DFT results

Crystal  Symmetry  Case  Method  Remark  Volume [Å³ per atom]  experimental value
Ni2CoMg5O8  P4/mmm, tetragonal  -  MACE-MPA-0 (machine-learned potential)  not the ground state  9.7  -
Co2Ru4NbAl  Pmm2, orthorhombic  -  PBEsol  -  13.1  -
Ta5WCo4  P4/mmm  -  vdW-DF3-opt1  -  14.4  -
TaPd6Al  P4/mmm  -1% uniaxial strain along [001]  PBEsol  -  14.6  -
Al2Co3  R-3m, rhombohedral  +1.6% strain applied along the [0001] axis  MACE-MPA-0 (machine-learned potential)  -  12.9  -
Na2CsAs  Fm-3m, cubic  -  PBEsol  -  28.1  -
KAu3S2  R-3m  -  PBEsol  -  21.0  -
silver (Ag)  Pm-3n, cubic  -  rMS-RPBEl  -  17.8  Ag (Fm-3m): volume = 17.06 Å³/atom (diffraction)
Sn4PdRhBa2  Amm2, orthorhombic  P = 3 GPa  PBEsol  -  25.0  -
GeBr4  C2/c  at 8 GPa  PBEsol+D3  -  23.2  GeBr4 (P21/c) at ambient pressure: volume = 34.68 Å³/atom (93 K, diffraction)
Ru3MnW2  P4/mmm, tetragonal  -  PET-OMat-S (machine-learned potential)  not the ground state  14.3  -
AlCo7  Fm-3m, cubic  +0.75% biaxial strain parallel to (001)  PBEsol  -  10.7  -
AuCaAs  P-6m2, hexagonal  -1.2% strain applied along the [1-100] axis  PBEsol+D3(BJ)  -  21.1  -
ZnPt3Sc4  P4/mmm, tetragonal  -  SG4  -  17.5  -
Zn2CdMg2O5  I-4m2, tetragonal  -  SevenNet-0 (machine-learned potential)  -  13.2  -
Nb2CSe2  R-3m  +1% biaxial strain in the (0001) plane  r²SCAN+D3(BJ)  -  17.5  -
ReNiS4  Cmmm, orthorhombic  -  PET-OMat-S (machine-learned potential)  -  17.3  -
Mg3IrO6  R-3  -2% biaxial strain in the (0001) plane  r2SCAN  -  10.6  -
Mn4WNb  P-3m1, trigonal  -  PBEsol  -  12.3  -
InNi4  Imma, orthorhombic  -  r2SCAN  -  12.3  -
2H-barium nickelate  -  -  HSE06  -  13.2  volume = 13.20 Å³/atom (diffraction)
BiCu2In2Sb  P-4m2, tetragonal  P = 1 GPa  PET-MAD-S 1.6 (machine-learned potential)  -  22.6  -
CeNi  Cmcm  +1% uniaxial strain along [010]  PET-OMat-S (machine-learned potential)  -  20.2  -
Y2LaCaTe4  Imma, orthorhombic  Imma site ordering, fraction of unlike pairs = 46%  r2SCAN  -  31.2  -